Within HSE06, ZrLi₂I₆ (P3̄1m) is found to have a computed least direct gap of 2.63 eV.
Within HSE06, Cr₂ZnMg₂₈CaO₃₂ (Fmmm) is found to have a density of 3.81 g/cm³ and an energy above competing phases of 62 meV/atom.
Within r²SCAN, MgTb₂BaO₅ (Immm) is found to have a volume of 13.9 Å³/atom.
Within r2SCAN, against HSE06's band edges, Mn incorporated on the Ti sublattice in perovskite TiCaO₃ (Pnma) is found to have a defect's donor level, below the conduction-band bottom of 3.21 eV, a defect's acceptor level, above the valence-band top of 3.10 eV and a defect's deepest level, from the nearer band edge of 0.82 eV.
Ta₃₂CrCa₇O₈₈ (C2) was studied in r²SCAN, where its density equals 7.59 g/cm³, its energy above competing phases equals 7 meV/atom and its cohesive energy equals 7.26 eV/atom.
Ru₃W (P6₃/mmc) was studied in the RPA on formation and cohesion (on r2SCAN's orbitals), where its formation energy by the RPA equals -0.06 eV per atom and its cohesive energy by the RPA equals 7.10 eV per atom.
Within r²SCAN, LiTi2O4 (C2/m) is found to have a volume of 10.6 Å³/atom. Measurements on LiTi2O4 (Fd-3m) find a volume of 10.55 Å³/atom (diffraction).
Within r2SCAN+rVV10, HoH₂Cl (R3̄m) (remark: 4f moments left out) is found to have a net magnetic moment of 0.00 μB/atom.
AuMgSb (F4̄3m) was studied in r²SCAN, where its net magnetic moment equals 0.00 μB/atom.
Within r²SCAN, Ir₃Fe₉B₄ (Pm) is found to have a volume of 10.6 Å³/atom.
InCd₂LiS₄ (Cm) was studied in r2SCAN+rVV10, where its formation energy equals -0.94 eV/atom.
Within r²SCAN, the (10-14) surface of NiGeO3 (R-3) is found to have a surface energy of 1.32 J/m2.
Sc₂BaTe₄ (Pnma) was studied in a search for surface states (r2SCAN+rVV10), where its computed reach of empty surface states into the gap equals 0.01 eV, its computed reach of filled surface states into the gap equals 0.00 eV and its computed part of the gap that surface states fill equals 0.01 eV.
Within r2SCAN+rVV10, the (101) surface of Ba3Pd2Cu (Pnma) is found to have a work function of 2.41 eV.
TiN₄O₁₂ (P2₁/c) was studied in G0W0 with the Bethe-Salpeter equation (from r2SCAN), where its computed optical gap by G0W0 and the Bethe-Salpeter equation equals 3.47 eV, its energy of the lowest direct exciton by G0W0 and the Bethe-Salpeter equation equals 3.48 eV and its computed binding energy of the exciton that the optical gap counts equals 2.63 eV.
a (201)-oriented ZnPt₅Mn₂ surface (Pbam) was studied in r²SCAN, where its surface energy equals 1.71 J/m2.
Within r²SCAN, a (112̄3)-oriented Pt₄CeB surface (P6/mmm) is found to have a surface energy of 1.61 J/m2.
Within r²SCAN, Ba3AlO5 (Pnma) is found to have a net magnetic moment of 0.00 μB/atom.
a (100)-oriented Pt₆Si₅ surface (P2₁/m) was studied in r²SCAN, where its surface energy equals 1.52 J/m2.
Within the study of doping limits (r2SCAN+rVV10, against HSE06's band edges), KPN₂ (I4̄2d) is found to have a n-type doping limit below the conduction-band bottom of 2.56 eV, a p-type doping limit above the valence-band top of 0.19 eV and a higher doping limit of 2.56 eV.
Within r2SCAN+rVV10, a (110)-oriented Al₃Os surface (P4₂/mnm) (remark: may be polar) is found to have a surface energy of 2.20 J/m2.
Cd₁₁FeAs₂₄ (C222) was studied in r2SCAN+rVV10, where its bulk modulus equals 49 GPa.
Sn₂LiSe₃ (Immm) was studied in r2SCAN+rVV10, where its net magnetic moment equals 0.00 μB/atom.
Ti₃Fe₇O₁₅ (Cc) was studied in r2SCAN+U, where its volume equals 10.4 Å³/atom.
a (102̄)-oriented FeMnB surface (C2/m) was studied in r²SCAN, where its surface energy equals 2.52 J/m2.
The (210) surface of Ba3ZnON2 (P4/mmm) was studied in r2SCAN+rVV10, where its surface energy equals 0.62 J/m2.
Within r²SCAN, Sc₃CO₂ (Immm) is found to have a net magnetic moment of 0.00 μB/atom.
Within r²SCAN, LaPd3S4 (Pm-3n) is found to have a bulk modulus of 108 GPa.
Within r2SCAN+rVV10, Zn2AlO2N (Cmc21) is found to have a density of 5.04 g/cm³, an energy above competing phases of 21 meV/atom and a cohesive energy of 4.66 eV/atom.
Within r²SCAN, a neutral O vacancy in tetragonal spinel Zn₂GeO₄ (at the O-rich extreme) is found to have a formation energy of 4.83 eV.
Within r2SCAN+U+rVV10, CuGdEuO₄ (I4mm) is found to have a net magnetic moment of 0.00 μB/atom.
Within r²SCAN, InNbTeO5(TeO3) (Pca21) (remark: with most of the surface rearranged) is found to have a mean surface energy of the equilibrium shape of 0.87 J/m².